Computed values

## Pt<sub>2</sub>HfGe<sub>2</sub> (I4/mmm, tetragonal)
WC results
calculated VBM–CBM gap: 0.00 eV

## CaZnBiH (P3m1, trigonal)
DSH results
calculated VBM–CBM gap: 1.16 eV

## Sr2Ni2Si5Ge (Amm2)
PBEsol+DMFT results
calculated VBM–CBM gap: 0.00 eV

## SrBi<sub>2</sub>O<sub>6</sub> (P-31m, trigonal), +4.5% (10-10) biaxial strain
DFT-r2SCAN results
calculated VBM–CBM gap: 1.66 eV
observed: unstrained SrBi2O6 (P-31m): optical gap = 2.0 eV (diffuse reflectance)

## Pd<sub>3</sub>Au (I4/mmm, tetragonal), -0.75% (100) biaxial strain
PBEsol+DMFT results
calculated VBM–CBM gap: 0.00 eV

## GeSiC<sub>2</sub> (P-4m2, tetragonal)
DFT-r2SCAN results
calculated VBM–CBM gap: 1.80 eV

## CaBiS<sub>2</sub>Br (C2/m, monoclinic), +1% (010) biaxial strain
GW (G₀W₀@PBE) results
calculated VBM–CBM gap: 3.06 eV

## Mg2PdSi2 (P4/mbm)
DFT (LDA) results
calculated VBM–CBM gap: 0.00 eV

## CaGa4 (I4/mmm), on the lattice of BaGa4
DFT (LDA) results
calculated VBM–CBM gap: 0.00 eV

## Sb<sub>4</sub>Te<sub>3</sub> (R-3m, rhombohedral), pressurized to 1.5 GPa
HSE06+D3(BJ) results
calculated VBM–CBM gap: 0.00 eV

## Cd<sub>4</sub>ZnTe<sub>5</sub> (I-4m2, tetragonal)
B1WC results
calculated VBM–CBM gap: 1.47 eV
observed: Cd4ZnTe5 (alloy, F-43m): band gap = 1.57 eV (300 K, optical transmission cut-on)

## H<sub>2</sub>SO<sub>4</sub> (C2/c, monoclinic), pressurized to 3 GPa
DD-r2SCANH results
calculated VBM–CBM gap: 11.35 eV

## Fe<sub>7</sub>Ga (I4/mmm, tetragonal), +3% (110) biaxial strain
OFR2 results
calculated VBM–CBM gap: 0.00 eV

## V2Se (P4/nmm)
DFT-r2SCAN results
calculated VBM–CBM gap: 0.00 eV

## Mg<sub>3</sub>BN<sub>3</sub> (P6<sub>3</sub>/mmc, hexagonal), pressurized to 8 GPa
DFT-PBEsol results
calculated VBM–CBM gap: 1.35 eV

## Cd<sub>3</sub>PBrI<sub>2</sub> (Pm, monoclinic)
DFT-HSE06 results
calculated VBM–CBM gap: 2.20 eV